{"formula": "ZnInAsTe", "sg": "R3m", "case": "O on the As site (OAs)", "xc": "r²SCAN+rVV10 with HSE06 band edges", "unpaired electron number in the q = +1 state": 0.00, "unpaired electron number in the q = 0 state": 1, "unpaired electron number in the q = -1 state": 0.00}
{"formula": "CuGaSeS", "sg": "I212121", "case": "self-trapped electron", "xc": "DFT (r2SCAN)", "remark": "no self-trapped carrier was found", "self-trapping energy E_ST [eV]": 0.00}
{"formula": "wurtzite MgTe", "sg": "P63mc", "case": "Nd on the Mg site (NdMg)", "xc": "r²SCAN+rVV10 with HSE06 band edges", "remark": "further charges may be stable", "zero-phonon line energy E_ZPL for capture of a hole by the defect with charge 0 [eV]": 2.44, "Franck–Condon shift for hole capture at charge 0 [eV]": 0.22, "mean energy of the phonons coupled to hole capture by a centre of charge 0 [meV]": 28, "lower bound on the Huang–Rhys factor S for hole capture in charge state 0": 7.7, "classical barrier ΔE_b for non-radiative hole capture in the 0 charge state [eV]": 5.74, "vertical emission energy for radiative hole capture by the 0 state [eV]": 2.22}
{"formula": "Sn0.75Rh0.25S", "sg": "Pnma", "case": "random alloy", "xc": "r²SCAN+rVV10", "remark": "The cell didn't keep the structure that is given, since its atoms moved up to 2.5 Å from their sites, so its values are those of a distorted form", "E_form [eV/atom]": -0.44}
{"formula": "Al2P2Se6", "sg": "R3", "xc": "r²SCAN+rVV10", "layer thickness z_max − z_min from atomic coordinates [Å]": 3.17, "lattice strain on going from bulk to free-standing monolayer [%]": 0.0, "layer-to-layer distance in the crystal [Å]": 6.37, "closest atomic contact between neighboring layers [Å]": 3.80}
{"formula": "TlPt2Se3", "sg": "P-3m1", "case": "Se vacancy", "xc": "r²SCAN with HSE06 band edges", "remark": "further charges may be stable", "unpaired electron number in the q = 0 state": 0.00, "unpaired electron number in the q = -1 state": 1}
{"formula": "BeCdSi2P4", "sg": "I-4", "case": "C on P's site", "xc": "hybrid DFT (HSE06)", "remark": "further charges may be stable", "(+/-) transition level above the valence band [eV]": 0.09, "(+/-) transition level below the conduction band [eV]": 1.96}
{"formula": "Y2SiO5", "sg": "P21/c", "case": "(010) surface, ending in O over Y2O2", "xc": "DFT (r2SCAN)", "occupied surface-state level above the bulk VBM [eV]": 0.42, "energy of the lowest unoccupied surface state below the CBM [eV]": 0.44, "isotropic part of the surface stress tensor (positive for tension) [N/m]": 1.8}
{"formula": "ordered Mg0.75Hg0.25Se", "sg": "P-43m", "case": "F on the Se site (FSe)", "xc": "r²SCAN+rVV10 with HSE06 band edges", "zero-phonon line energy E_ZPL for capture of a hole by the defect with charge -1 [eV]": 1.36, "Franck–Condon shift for hole capture at charge -1 [eV]": 0.73, "mean energy of the phonons coupled to hole capture by a centre of charge -1 [meV]": 18, "classical barrier ΔE_b for non-radiative hole capture in the -1 charge state [eV]": 0.13, "vertical emission energy for radiative hole capture by the -1 state [eV]": 0.63, "emission FWHM at room temperature for hole capture in charge state -1 [eV]": 0.47}
{"formula": "C28H28Cu2I2N6S2(01-1) surface", "sg": "P-1", "case": "terminated by 2 H (out of C2H2), with 2 C (out of C2H2) and C2H2 beneath, from the bulk band edges", "xc": "r²SCAN+rVV10", "EA [eV]": 2.89}
{"formula": "wurtzite GaN", "sg": "P63mc", "case": "As on N's site next to interstitial F", "xc": "hybrid DFT (HSE06)", "remark": "the host may rearrange around As_N–F_i(+1); As_N–F_i can rearrange into a lower defect", "(+/-) transition level above the valence band [eV]": 1.52, "(+/-) transition level below the conduction band [eV]": 1.67}
{"formula": "HgCd2Se3", "sg": "Cc", "case": "antisite Se on the Cd sublattice (SeCd), 4a site, fractional coordinates 0.5, 0.08, 0.5, growth limit where the defect forms most readily", "xc": "r²SCAN+rVV10 with HSE06 band edges", "remark": "further charges may be stable", "defect formation energy with E_F halfway between the VBM and CBM [eV]": 1.51}
{"formula": "LaMnCoGe2", "sg": "I-4m2", "case": "(001) surface, ending in Ge over MnCo", "xc": "DFT (r2SCAN)", "E_vac − E_F [eV]": 4.95}
{"formula": "2H delafossite CuAlO2", "case": "Cu vacancy (VCu)", "xc": "r²SCAN with HSE06 band edges", "(0/-) acceptor level above the valence band [eV]": 0.17, "(0/-) acceptor level below the conduction band [eV]": 3.33}
{"formula": "In2Te2Se", "sg": "Cc", "case": "self-localized electron", "xc": "r²SCAN+rVV10", "remark": "no self-trapped carrier was found", "self-trapping energy E_ST [eV]": 0.00}
{"formula": "Rh4Si5", "sg": "P21/m", "case": "dilute Y solute", "xc": "DFT (r2SCAN)", "remark": "it replaces Rh; with a chemical potential of -1.63 eV for the replaced atom", "heat of solution ΔH_sol from the pure element [eV]": 0.18}
{"formula": "CuAu-I ordered In0.5Ga0.5As", "sg": "P-4m2", "case": "pair made of Be on the Ga site and Be on the Ga site (BeGa–BeGa), compositionally ordered alloy", "xc": "hybrid DFT (HSE06)", "remark": "Be_Ga–Be_Ga(-2) can rearrange into a lower defect", "E_b ((Be_Ga–Be_Ga)^{2-} formed from Be_Ga^{-} + Be_Ga^{-}, isolated defects minus complex) [eV]": -0.30}
{"formula": "In2(C2O4)(SeO3)2·4H2O", "sg": "P-1", "case": "(010) surface, ending in H over O", "xc": "r²SCAN+rVV10", "cleavage energy [meV/Å^2]": 20.8, "isotropic part of the surface stress tensor (positive for tension) [N/m]": 0.2}
{"formula": "m-HfO2", "case": "pair made of an interstitial F atom and S on the O site (F_i–S_O)", "xc": "PBE0", "remark": "S_O–F_i(+5) can rearrange into a lower defect; the host may rearrange around S_O–F_i(+5); S_O–F_i(+5) may not be converged; S_O–F_i can rearrange into a lower defect; the host may rearrange around S_O(+6); S_O(+6) may not be converged; F_i can rearrange into a lower defect", "E_b ((S_O–F_i)^{5+} formed from S_O^{6+} + F_i^{-}, isolated defects minus complex) [eV]": 2.90}
{"formula": "Mn2CoGa", "sg": "Imm2", "xc": "DFT (r2SCAN)", "net magnetization [Bohr magnetons per atom]": 0.00, "experimental value": "Mn2CoGa (F-43m): saturation moment per atom 0.5125 μB (polycrystal, 5 K, SQUID VSM magnetisation)"}
{"formula": "AlVO4", "sg": "P-1", "case": "neutral vanadium vacancy (Vac_V), Wyckoff 2i, x = 0.0, y = 0.5, z = 0.76, vanadium-rich growth", "xc": "DFT (r2SCAN)", "formation enthalpy [eV]": 12.45}
{"formula": "CaZrV2O8", "sg": "I-4m2", "case": "Zr vacancy (Vac_Zr), optimal growth conditions for forming the defect", "xc": "r²SCAN with HSE06 band edges", "remark": "further charges may be stable", "defect formation energy with E_F halfway between the VBM and CBM [eV]": 6.88}
{"formula": "Cs4Zn3F10", "sg": "Cmce", "case": "(111) surface, ending in CsF2 over CsF", "xc": "DFT (r2SCAN)", "outward relaxation of surface F atoms relative to the slab center [Å]": -0.20, "outward relaxation of surface Cs atoms relative to the slab center [Å]": -0.04}
{"formula": "BaB2Se4", "sg": "Cc", "case": "N on Se's site, site 4a at 0.31 0.05 0.79, in the growth that favours it most", "xc": "r²SCAN+rVV10 with HSE06 band edges", "remark": "further charges may be stable", "defect formation energy with E_F halfway between the VBM and CBM [eV]": 2.11}